Calculations on orthorhombic EuGa2Ge4 in Cmcm, No. 63 with PBE+U yield a maximum site-projected spin moment of 6.750 μB.
With AM05, we obtain for Mg2SSe in P-4m2 a polycrystalline shear modulus in the Voigt-Reuss-Hill approximation of 18.85 GPa, a VRH-averaged elastic modulus E of 50.47 GPa, an elastic stiffness constant C11 of 82.19 GPa, an elastic stiffness constant C12 of 29.35 GPa and an elastic stiffness constant C13 of 44.89 GPa.
Calculations on rhombohedral Hf3TiN4 in R-3m, No. 166 (+2% (0001) biaxial strain) with DFT-PBEsol yield a volume of 11 Å^3/atom.
Experiment gives unstrained BaMnO3 (P63/mmc) a volume of 13.54 Å³/atom (diffraction). With PET-OMat-S (machine-learned potential), we obtain for rhombohedral BaMnO3 in R3m, No. 160 (+1.5% (0001) biaxial strain) a volume of 14 Å^3/atom.
Calculations on cubic Ag4In7Sn in P-43m, No. 215 with r2SCAN+D3(BJ) yield a density of states within about 0.4 eV of the Fermi energy of 0.372 states/eV per atom.
With DFT-r2SCAN, we obtain for cubic Sr2NbAuO6 in Fm-3m, No. 225 a density of states within about 0.2 eV of the Fermi energy of 0.255 states/eV per atom.
In the lab, BN (hexagonal layered, P63/mmc) shows a smallest direct gap of 6.36 eV (film, 300 K, photocurrent excitation spectroscopy). With HSE06@PBE, we obtain for h-BN in P63/mmc (+2.4% uniaxial strain along [11-20], other dimensions held) a calculated min. direct gap of 4.697 eV.
Calculations on hexagonal ZnSnN2 in P-6m2, No. 187 with PBE+D3(BJ) yield a formation energy from the elements of 0.7 eV atom⁻¹.
Calculations on cubic CsW2O6 in Fd-3m, No. 227 (+1% (001) biaxial strain) with PW91 yield a density of states within about 0.4 eV of the Fermi energy of 0.505 states/eV per atom.
With DFT-r2SCAN, we obtain for orthorhombic NbVO5 in Pmn2_1, No. 31 a volume of 13 Å^3/atom.
With DFT (LDA), we obtain for a two-dimensional crystal of MoSe2 (+0.75% in-plane biaxial strain) an EA of 4.3 eV.
Calculations on hexagonal HfTiN2 in P-6m2, No. 187 (-3% (11-20) biaxial strain) with DFT-PBEsol yield a cell length a of 2.975 angstrom, a unit cell dimension c of 5.065 angstrom, a volumetric mass density of 10.63 g/cm3, a mean nearest-neighbour distance of 2.100 angstrom, a shortest Hf–neighbor distance in the first coordination shell of 2.158 angstrom and a maximum first-shell Hf–neighbour separation r_max of 2.195 angstrom.
Calculations on cubic Pt4Mn3Al in Im-3m, No. 229 with DFT-PBE (remark: not the ground state) yield a density of states within about 0.2 eV of the Fermi energy of 0.561 states/eV per atom, a near-E_F spin polarization of -34.36 % and a maximum site-projected spin moment of 3.738 μB.
With SevenNet-0+D3(BJ) (machine-learned potential), we obtain for monoclinic Ga2GeSiO7 in Cm, No. 8 a lowest q = 0 optical phonon frequency ν_opt (minus sign if imaginary) of -32.05 1/cm.
Calculations on a two-dimensional crystal of GeSb2SeTe3 (+3% in-plane biaxial strain) with DFT-r2SCAN (remark: doubtful) yield an EA of 5.3 eV.
Experiment gives C (Fd-3m) a density of 3.52 g/cm³ (diamond, CVD) and a = 3.57 Å (diamond, experimental reference value). With DFT-PBEsol, we obtain for cubic C in Fd-3m, No. 227 a volumetric mass density of 3.546 g/cm3, a mean nearest-neighbour distance of 1.540 angstrom, a cell length a of 3.557 angstrom and a mean distance d_avg of the 4 nearest atoms from the C site of 1.540 angstrom.
With MACE-MPA-0 (machine-learned potential), we obtain for tetragonal YSc4GaN6 in P4mm, No. 99 (remark: without LO-TO splitting) a top zone-centre optical mode of 596 1/cm.
In experiments on BaO (NaCl type, Fm-3m) at ambient pressure, the smallest direct gap is 3.98 eV (single crystal, 2 K, direct gap at X point). Calculations on B1 BaO (at 1 GPa) with GW (G0W0 from PBE) yield a calculated min. direct gap of 3.249 eV.
Calculations on sillimanite (Al2SiO5) (+2% [001] uniaxial strain, lateral dimensions fixed) with DFT-PBEsol yield a mean nearest-neighbour distance of 1.692 angstrom, a shortest Si–neighbor distance in the first coordination shell of 1.593 angstrom and a maximum first-shell Si–neighbour separation r_max of 1.660 angstrom.
With AM05, we obtain for NaI in Fm-3m (-1% biaxial strain in the (111) plane) an average electron effective mass of 0.27 m_e.
Calculations on tetragonal BaPbO2S in P4/mmm, No. 123 (at 3 GPa) with revTPSS (remark: doubtful) yield a density of states within about 0.2 eV of the Fermi energy of 0.225 states/eV per atom.
Calculations on MgCd2ZnO4 in Pm (+3.6% shear strain between [100] and [010]) with DFT-PBEsol yield an energy difference ΔE with respect to the unstrained lattice of 1.377 meV per atom and a τ of 0.949 GPa.
Calculations on cubic IrSi2 in Fm-3m, No. 225 (-1.2% [001] uniaxial strain) with rSCAN yield a density of states within about 0.2 eV of the Fermi energy of 0.325 states/eV per atom and a mean Fermi speed of 8.572 10⁵ m/s.
Calculations on orthorhombic GeMoCSn in Pmm2, No. 25 with DFT-PBE (remark: without LO-TO splitting) yield a top zone-centre optical mode of 581 1/cm.
Calculations on hexagonal MoPtS4 in P-6m2, No. 187 with revTPSS yield a density of states within about 0.2 eV of the Fermi energy of 0.517 states/eV per atom.
As measured, CuAl0.5Ga0.5O2 (alloy, R-3m) at ambient pressure has a band gap of 2.84 eV (optical absorption). With DFT-PBE, we obtain for monoclinic Cu2GaAlO4 in P2/m, No. 10 (at 7.5 GPa) a calculated energy gap of 1.5 eV.
With DFT-PBEsol, we obtain for cubic LaAlO3 in Pm-3m (+2.4% biaxial strain in the (001) plane, other dimensions held) (remark: doubtful) a directional harmonic mean hole mass ⟨1/m_h*⟩⁻¹ of 0.901 m_e.
With PET-OMat-S (machine-learned potential), we obtain for orthorhombic HgPb3STe3 in Pmm2, No. 25 a formation energy from the elements of -0.3 eV atom⁻¹.
With GLLB-SC, we obtain for elpasolite Cs2AgBiCl6 (-3.6% (111) biaxial strain) an average electron effective mass of 0.38 m_e.
Calculations on orthorhombic Ba4AlSn3 in Pmm2, No. 25 with DFT-PBE yield a cell length a of 4.695 angstrom, a cell parameter along the b axis of 5.289 angstrom, a unit cell dimension c of 12.81 angstrom, a volumetric mass density of 4.866 g/cm3, a mean nearest-neighbour distance of 3.288 angstrom and a shortest Sn–neighbor distance in the first coordination shell of 2.878 angstrom.
With DFT-PBEsol, we obtain for hexagonal Zn2Cl3Br in P-6m2, No. 187 a volume of 24 Å^3/atom.
With BLYP, we obtain for YLuSi2O7 in C2/m (remark: doubtful: it includes the strain energy of another functional's geometry) a formation energy from the elements of -3.4 eV atom⁻¹.